We ran PET-MAD-S 1.6 (machine-learned potential) on α-ditantalum carbide (P-3m1, trigonal) (at 5 GPa) and found that its volume is 13.5 Å³/atom. Experimentally, Ta2C (P-3m1) at ambient pressure has a volume of 13.77 Å³/atom (293 K, diffraction).
When hexagonal germanium(IV) oxide is calculated with DFT (PBE), the volume is 14.3 Å³/atom. Experimentally, it has a volume of 13.53 Å³/atom (diffraction).
When B1 indium monoantimonide is calculated with DFT (r2SCAN), the volume is 28.2 Å³/atom. In the lab, InSb (F-43m) shows a volume of 33.98 Å³/atom (diffraction).
When monoclinic W3MnCo4P4 (Pm, monoclinic) (-0.8% biaxial strain in the (010) plane) is calculated with MACE-MPA-0 (machine-learned potential), the volume is 11.7 Å³/atom.
When MnPdTe2 (P-3m1) (-1.5% uniaxial strain along [0001]) is calculated with SevenNet-0 (machine-learned potential), the volume is 22.8 Å³/atom.
We ran PET-OMat-S (machine-learned potential) on C14 HfFe2 (+2.25% uniaxial strain along [0001]) and found that its volume is 14.1 Å³/atom.
When monoclinic Sn2Ge3C3 (Pm, monoclinic) is calculated with DFT-LDA (remark: doubtful: it relaxed to a cell whose proportions differ from the given one's by over 8%), the volume is 16.0 Å³/atom.
When hexagonal Si2Ge (P63/mmc, hexagonal) is calculated with DFT (PBEsol), the volume is 15.9 Å³/atom.
We ran DFT-LDA on monoclinic Ga2NSb (Cm, monoclinic) and found that its volume is 18.3 Å³/atom.
We ran revTPSS on rock-salt GaN (Fm-3m) and found that its volume is 9.5 Å³/atom. Experimentally, GaN (P63mc) has a volume of 11.52 Å³/atom (diffraction).
We ran PET-OMat-S (machine-learned potential) on Ag2CO3 (C2/c) and found that its volume is 14.7 Å³/atom. Measurements on Ag2CO3 (P21/m) find a volume of 12.57 Å³/atom (diffraction).
We ran DFT (PBE) on tetragonal ZnZr2 (I4/mmm, tetragonal) and found that its volume is 20.4 Å³/atom.
We ran DFT (r2SCAN) on Ti2GeO6 (C2) and found that its volume is 16.4 Å³/atom.
We ran DFT (r2SCAN) on tetragonal hafnium titanate (I41/a, tetragonal) and found that its volume is 10.6 Å³/atom.
We ran DFT (r2SCAN) on hexagonal LuYO3 (P63/mmc, hexagonal) and found that its volume is 14.9 Å³/atom.
When monoclinic Cd4S2SeTe (Cm, monoclinic) (+3% uniaxial strain along [010]) is calculated with SevenNet-0 (machine-learned potential), the volume is 29.7 Å³/atom.
When cubic Cd3In (Pm-3m, cubic) is calculated with DFT-LDA, the volume is 21.1 Å³/atom.
We ran DFT (PBEsol) on monoclinic Cs2Cu2Cl3Br3 (Cm, monoclinic) and found that its volume is 27.9 Å³/atom.
We ran DFT-LDA on orthorhombic Ru2AsO (Pmm2, orthorhombic) and found that its volume is 12.5 Å³/atom.
We ran PW91 on trigonal InGaN2 (P3m1, trigonal) and found that its volume is 14.0 Å³/atom.
We ran DFT (PBEsol) on trigonal ScAlN2 (P-3m1, trigonal) and found that its volume is 9.8 Å³/atom.
When rhombohedral Cd2GeSiO6 (R3, rhombohedral) (+0.8% uniaxial strain along [0001]) is calculated with PET-OMat-S (machine-learned potential), the volume is 11.4 Å³/atom.
When hexagonal Zn4Ga2O7 (P63/mmc, hexagonal) (+1.5% uniaxial strain along [11-20]) is calculated with DFT (PBEsol), the volume is 11.3 Å³/atom.
When CoNiO3 (R-3) (-3% biaxial strain in the (0001) plane) is calculated with DFT (PBEsol), the volume is 8.3 Å³/atom.